Computed values

compound & symmetry & theory & remark & calculated band-gap energy [eV] & experimental value \\
\hline
HgAl2Sb2O7 & R32 & HSE06 hybrid DFT & - & 3.7 & - \\
As2S5 & Fdd2 & DD-r2SCANH with spin-orbit coupling & - & 3.5 & As2S5 (amorphous): optical gap 2.2 eV (optical absorption edge) \\
hexagonal LiI & - & HSE06 hybrid DFT & - & 5.5 & LiI (P63mc): optical gap 6.12 eV (film, exciton spectrum) \\
Hg2CdZnS4 & I-42m & HSE06 hybrid DFT & - & 1.4 & - \\
MgAl2O4 spinel & Fd-3m & an optimally tuned hybrid & - & 9.0 & - \\
Al2Te2Se & Imm2 & r2SCAN meta-GGA & - & 2.4 & - \\
ScInTe3 & Cmc2_1 & HSE06 hybrid DFT & - & 1.1 & - \\
SrPr2Si2S8 & Cc & GW (G0W0@HSE06) & 4f levels left out & 4.7 & - \\